At the r2SCAN level, AgGd2Ge2 [P4/mbm] shows a calculated band gap E_g of 0.00 eV. At the PBEsol level, BaCaTi2O6 [Imm2] (+2% biaxial strain in the (001) plane) shows a lattice parameter a of 5.670 angstrom, a lattice parameter b of 7.958 angstrom, a c of 5.575 angstrom, a crystal density of 4.873 g/cm^3, a ⟨d_NN⟩ of 2.027 angstrom and a min. O–1NN distance of 1.866 angstrom. According to PBE, an atomically thin sheet of Zr₃S₄Se₂ has a calculated band gap E_g of 0.81 eV. According to HSEsol, K4CrPtF12 [R-3m] (+0.5% biaxial strain in the (0001) plane) has a highest spin magnetic moment among all atomic sites of 1.721 Bohr magnetons. According to r2SCAN, MnFeGa₂F₁₀ [C2/m, No. 12] has a magnetic moment per atom of 0.64 Bohr magnetons per atom. According to HSE06@PBE, Cs₅NaSe₃ [P6̄2m, No. 189] has a calculated minimum direct band gap of 2.007 eV. According to PBEsol, CsCl-type MgAu has a single-crystal elastic constant C44 of 58.63 GPa. According to PBE, Co₂NI [P4̄m2, No. 115] has a density of electronic states g(E) within roughly 0.2 eV on either side of the Fermi level of 1.273 states/eV per atom, an average Fermi velocity of 1.548 10⁵ m/s, a single-crystal elastic constant C11 of 139.2 GPa, a single-crystal elastic constant C12 of 78.65 GPa, a single-crystal elastic constant C13 of 56.94 GPa and a single-crystal elastic constant C33 of 119.3 GPa. At the MS2 level, chalcopyrite BeGeAs₂ shows an effective mass of electrons of 0.33 m₀. According to PBE+D3(BJ), ordered GaSe₀.₂₅S₀.₇₅ [P3m1, No. 156] (-0.8% (0001) biaxial strain) has a strain perpendicular to the (0001) plane of 0.399 %. At the r2SCAN level, SnWO₅ [Pm, No. 6] shows a cell volume per atom of 13.5 Å³/atom. At the PBE level, ScTi₃N₄ [Pm3̄m, No. 221] (in the unit cell of ScIn₃N₄) shows a ⟨d_NN⟩ of 2.334 angstrom and a mean Ti-site bond distance (CN = 6) of 2.334 angstrom. According to PBEsol, rock-salt MgS has a calculated minimum direct band gap of 3.709 eV. At the HSE06@PBE level, ordered Cd₀.₅Zn₀.₅S [R3m, No. 160] (shear strain of +3.38% between the [112̄0] and [11̄00] directions) shows a calculated minimum direct band gap of 2.140 eV. According to PBEsol, LaNi₃B₄O₁₂ [R32, No. 155] has a cell volume per atom of 9.5 Å³/atom. At the PBE level, AuBr [I4₁/amd, No. 141] (external pressure of 4 GPa) (remark: doubtful) shows a c of 9.148 angstrom, a ⟨d_NN⟩ of 2.450 angstrom, a min. Br–1NN distance of 2.450 angstrom and a distance from bromine to the furthest atom in its first coordination sphere of 2.450 angstrom. In the lab, AuBr (I41/amd) at ambient pressure shows a = 6.94, c = 9.252 Å (diffraction).